the nickel antimonide Ni5Sb2 [C2/m] was studied in PBE, where its magnetic moment per atom equals 0.0 μB/atom.

Within PBE, LiNbCoGa [F-43m] is found to have a magnetic moment per atom of 0.0 μB/atom.

ordered ZrI0.5Br1.5 [Pmn2_1] was studied in r2SCAN+rVV10, where its magnetic moment per atom equals 0.0 μB/atom.

pyrite-type MgO2 was studied in HSEsol, where its magnetic moment per atom equals 0.0 μB/atom.

Within HSEsol, gamma-GeTe [Pnma] is found to have a magnetic moment per atom of 0.0 μB/atom.

the cerium palladium arsenide CePd2As2 [P4/nmm] was studied in PBE, where its magnetic moment per atom equals 0.0 μB/atom. In experiments on CePd2As2 (tetragonal ThCr2Si2-type, I4/mmm), the saturation moment per atom is 0.4 μB (single crystal, in a saturating field, 2 K, isothermal magnetisation).

Within PBE, the Gd-Ni-Zn compound GdNiZn [Pnma] is found to have a magnetic moment per atom of 0.0 μB/atom.

Within PBE, the calcium manganese titanium oxide CaMn2TiO6 [R3] is found to have a magnetic moment per atom of 0.0 μB/atom.